La2PdAl6, (10-10) film, about 10 Å thick (on the ordered crystal's own axes), with Zn for the outermost Al by MS0 -> work function 2.89 eV
AcZnPO (space group P4/nmm), (100) surface, 18.3 Å film by r2SCAN+D3(BJ) (remark: doubtful: it includes the strain energy of another functional's geometry) -> surface energy per unit area 1.11 J/m^2
MgPb3S3Se (space group Cm), (010) surface, 10.2 Å film by HISS -> ionization energy 5.26 eV
GeS2 (space group No. 122), C(Ge), 1 in 10 by HSE06 -> calculated maximum gap around the Fermi energy 3.630 eV, calculated E_LUMO − E_HOMO 3.630 eV [measured: undoped GeS2 (amorphous): optical gap 3.07 eV (298 K, Tauc gap)]
LaRhNiAl2 (100) surface (space group No. 129), 4.3 Å film by BEEF-vdW -> density of states within about 0.2 eV of the Fermi energy 0.586 states/eV per atom
CoPt (space group No. 2) by HSE06 -> density of states within about 0.4 eV of the Fermi energy 0.299 states/eV per atom, degree of spin polarisation around E_F -20.26 %, largest atomic spin magnetic moment 2.287 Bohr magnetons [measured: CoPt (P4/mmm): ordered moment 1.7 μB (for Co, on a powder)]
Co3Cu5 (space group No. 166) by PBEsol -> C13 104.9 GPa, C33 326.5 GPa, C44 64.29 GPa, largest atomic spin magnetic moment 1.639 Bohr magnetons, ν_H 0.320, polycrystalline longitudinal elastic wave velocity v_l 5.572 km/s
Ni3In (space group Pm-3m), (311) surface, 6.7 Å film by PBEsol -> surface energy per unit area 1.93 J/m^2
HfZrNb2N4 (11-20) surface (space group No. 156), 6.1 Å film by r²SCAN -> calculated energy band gap 0.00 eV
Ni4Cu (space group No. 139) by LDA -> calculated energy band gap 0.00 eV
Sc4InS2 (space group No. 11), I(S), 1 in 8 by LDA -> density of states within about 0.4 eV of the Fermi energy 0.704 states/eV per atom
PdZn3 (space group No. 139) by r2SCAN+SOC (remark: doubtful: it includes the strain energy of another functional's geometry) -> ΔH_f -0.37 eV per atom